- cubic K<sub>2</sub>ZrTaC<sub>6</sub> in Fm-3m: DFT (LDA) (remark: doubtful) average DOS within approximately ±0.2 eV of the Fermi level 0.606 states/eV per atom
- trigonal Eu<sub>2</sub>In<sub>6</sub>Cd in P-3m1: hybrid DFT (HSE06) average DOS within approximately ±0.2 eV of the Fermi level 0.378 states/eV per atom, spin polarization near E<sub>F</sub> -6.60 %, largest single-site spin moment (m<sub>max</sub>) 7.061 μB
- tetragonal Ca<sub>2</sub>Ti<sub>2</sub>O<sub>5</sub> in P4/mmm, on the lattice of Sr2Ti2O5: PBEsol+U average DOS within approximately ±0.2 eV of the Fermi level 0.190 states/eV per atom
- tetragonal AgNi<sub>2</sub>VS<sub>4</sub> in P-42m: DFT-PBEsol average DOS within approximately ±0.2 eV of the Fermi level 0.806 states/eV per atom, spin polarization near E<sub>F</sub> -45.44 %, largest single-site spin moment (m<sub>max</sub>) 0.495 μB
- trigonal V<sub>3</sub>S<sub>2</sub>Se<sub>4</sub> in P3m1: r2SCAN+D3(BJ) average DOS within approximately ±0.2 eV of the Fermi level 0.122 states/eV per atom, spin polarization near E<sub>F</sub> 20.44 %, largest single-site spin moment (m<sub>max</sub>) 1.101 μB
- rhombohedral SrTiH<sub>4</sub> in R-3m, at 6 GPa: WC average DOS within approximately ±0.2 eV of the Fermi level 0.334 states/eV per atom
- tetragonal CaCoSn in P4/nmm: PBEsol+SOC average DOS within approximately ±0.2 eV of the Fermi level 0.758 states/eV per atom, largest single-site spin moment (m<sub>max</sub>) 0.563 μB, magnitude of the largest atomic orbital magnetic moment 0.039 μB
- cubic iron monoaluminide in Pm-3m: r2SCAN+SOC average DOS within approximately ±0.2 eV of the Fermi level 1.057 states/eV per atom, largest single-site spin moment (m<sub>max</sub>) 0.884 μB, magnitude of the largest atomic orbital magnetic moment 0.046 μB [experiment: ordered moment 0 μB (for Fe)]
- orthorhombic Ni<sub>2</sub>AgCu<sub>5</sub> in Pmm2, -3% uniaxial strain along [100], other dimensions held: HISS average DOS within approximately ±0.2 eV of the Fermi level 0.271 states/eV per atom, energy difference ΔE with respect to the unstrained lattice 8.118 meV atom⁻¹, stress along the uniaxial loading direction (positive for tension) -7.119 GPa
- monoclinic ordered Sn<sub>0.5</sub>Ge<sub>0.5</sub> in C2/m, -1.2% biaxial strain in the (010) plane: revTPSS average DOS within approximately ±0.2 eV of the Fermi level 0.426 states/eV per atom, energy difference ΔE with respect to the unstrained lattice 2.810 meV atom⁻¹, half-trace of the in-plane stress tensor (compression negative) -1.921 GPa
- AsTe in Fm-3m: hybrid DFT (HSE06) average DOS within approximately ±0.2 eV of the Fermi level 0.468 states/eV per atom, mean Fermi velocity ⟨v<sub>F</sub>⟩ 16.49 10⁵ m/s
- hexagonal YRu<sub>3</sub>Si<sub>2</sub> in P6/mmm, -1% biaxial strain in the (10-10) plane: DFT (r2SCAN) (remark: doubtful) average DOS within approximately ±0.2 eV of the Fermi level 0.832 states/eV per atom